First-principles data

Calculations on orthorhombic ordered Hf2Fe2IrRhAl1.5In0.5 in #42 with HSE yield a mean atomic volume of 14.8 Å^3/atom.
With GAM, we obtain for AgInSeSO8 in Cm a mean atomic volume of 15.1 Å^3/atom.
Calculations on monoclinic Ca2AlBiO6 in #14 with GGA-PBEsol yield a mean atomic volume of 11.7 Å^3/atom.
Calculations on orthorhombic NaCuF3 (sodium copper trifluoride) in #62 with HSE yield a mean atomic volume of 12.0 Å^3/atom.
Calculations on orthorhombic Pd3Au3In2 in #47 with PET-OMAD-S (machine-learned potential) yield a mean atomic volume of 16.6 Å^3/atom.
With r²SCAN, we obtain for triclinic ordered Zn1.5Cd1.5BPO7 in #1 a mean atomic volume of 12.0 Å^3/atom.
Calculations on tetragonal AgHg2BSe4 in #82 with r²SCAN yield a mean atomic volume of 24.1 Å^3/atom.
With GGA-PBEsol, we obtain for monoclinic CuAu2Te4 in #12 a mean atomic volume of 23.5 Å^3/atom.
With r²SCAN, we obtain for tetragonal Hf6Ga2N in #123 a mean atomic volume of 18.1 Å^3/atom.
With r²SCAN, we obtain for orthorhombic AgCu6Ge in #38 a mean atomic volume of 12.7 Å^3/atom.
With SevenNet-l3i5 (machine-learned potential), we obtain for tetragonal Rb2PdH4 in #139 a mean atomic volume of 22.1 Å^3/atom. In the lab, Rb2PdH4 (P42/mnm) shows a volume of 20.60 Å³/atom (diffraction).
With MACE-MPA-0 (machine-learned potential), we obtain for monoclinic Ta2Nb2HfC5 in #12 a mean atomic volume of 11.5 Å^3/atom.
With rev-vdW-DF2, we obtain for triclinic HfTiSnS6 in #1 a mean atomic volume of 21.8 Å^3/atom.
Calculations on auricupride (AuCu3) with GGA-PBEsol yield a mean atomic volume of 12.8 Å^3/atom. Experiment gives AuCu3 (Pm-3m) a volume of 13.08 Å³/atom (diffraction).
With r²SCAN, we obtain for monoclinic Ca2NbN3 in #15 a mean atomic volume of 15.4 Å^3/atom.
Calculations on hexagonal Ti12Al3CdP2 in #174 with GGA-PBEsol yield a mean atomic volume of 16.1 Å^3/atom.
Calculations on cubic BaSrCrNbO6 in #216 with MACE-MPA-0 (machine-learned potential) (remark: not the ground state) yield a mean atomic volume of 13.3 Å^3/atom.
With rev-vdW-DF2, we obtain for TaNbCSe2 in P3m1 a mean atomic volume of 17.2 Å^3/atom.
With PET-OMat-S+D3(BJ) (machine-learned potential), we obtain for monoclinic ordered Al0.5Ga1.5Se2Te0.5S0.5 in #6 a mean atomic volume of 27.4 Å^3/atom.
With GGA-PBEsol, we obtain for rhombohedral Rb2SrCr2O8 in #166 a mean atomic volume of 15.7 Å^3/atom.
Calculations on Ag4Au4Al in Cm with GGA-PBEsol yield a mean atomic volume of 16.6 Å^3/atom.
Calculations on LaIrAl in Pnma with PET-OMAD-S (machine-learned potential) yield a mean atomic volume of 20.5 Å^3/atom.
Calculations on tetragonal CaMgW2O8 in #82 with MS2 yield a mean atomic volume of 11.9 Å^3/atom.
Calculations on SrSbVO5 in P-1 with PET-OMat-S+D3(BJ) (machine-learned potential) yield a mean atomic volume of 15.4 Å^3/atom.